Calculated properties

- InGaAlAs3 in P3m1: DFT (PBEsol) (remark: without LO-TO splitting) ω_max(Γ) 359 1/cm
- 1T-hafnium diselenide in P-3m1, 2D sheet, thickness 1 layer: HSE06 hybrid DFT E_vac − E_CBM 4.79 eV
- ordered Cd0.5Zn0.5Se(11-20) slab in R3m, 8.1 Å slab: revPBE calculated minimum direct band gap 1.828 eV; vs experimental value: bulk Cd0.5Zn0.5Se (alloy, F-43m): band gap 2.1 eV (experimental value quoted from Adachi's 2009 compilation)
- TiSiC2 in P63mc, V(C)[0] (next to 3 Si and 1 Ti), 32-atom supercell: DFT (PBEsol) (remark: doubtful: the moment doesn't fit the electron count, so bands are partly filled on this k-mesh) net μ_spin per cell 0.623 μ_B, highest spin moment of any atom 0.114 μ_B